C6H8CdCl2N2 (P21/m): theory against experiment

Volume. In the lab it is 11.86 Å³/atom (293 K, diffraction). Calculations give 11.38 Å³/atom with r2SCAN+rVV10.